r2SCAN+rVV10 run on Tl4HfTe4 (R-3) finished: volume = 32.6 Å³/atom
r²SCAN run on Na2Ge2O5 (P21/c) finished: volume = 14.1 Å³/atom
r²SCAN run on AlAg2 (Cmcm, No. 63) finished: volume = 16.4 Å³/atom
r²SCAN run on K3MgIrH6 (P312) finished: volume = 24.8 Å³/atom
r²SCAN run on AuScO2 (R-3m) finished: volume = 13.8 Å³/atom
r2SCAN+rVV10 run on KAgAl2Cl8 (I-4) finished: volume = 24.8 Å³/atom
HSE run on SnGe2O6 (C2/m) finished: volume = 10.8 Å³/atom
r²SCAN run on AcPO4 (P6222) finished: volume = 17.6 Å³/atom
r²SCAN run on Nb6SiTe (Pm-3, No. 200) finished: volume = 17.4 Å³/atom
r²SCAN run on Tl3NaCl4 (Pm-3m, No. 221) finished: volume = 31.5 Å³/atom
r²SCAN run on Ga3Nb5 (I4/mcm, No. 140) finished: volume = 16.8 Å³/atom [experiment: volume 16.78 Å³/atom (diffraction)]
r2SCAN+rVV10 run on (NO2)ClF6 (Cmmm) finished: volume = 12.1 Å³/atom